Computed values

1. cubic BaF2, +1.6% isotropic strain within the (110) plane: evGW@r2SCAN calculated smallest valence-to-conduction band gap at the same k-point 11.02 eV [experiment: unstrained BaF2 (Fm-3m): smallest direct gap = 11.0 eV (far-UV reflectance)]
2. tetragonal Zn4CaS5 [I-4m2, No. 119]: PBEsol (remark: doubtful: the cell is unstable against strain in DFT) c11 113.7 GPa, c12 31.42 GPa, c13 58.00 GPa, c33 98.03 GPa, c44 -65.26 GPa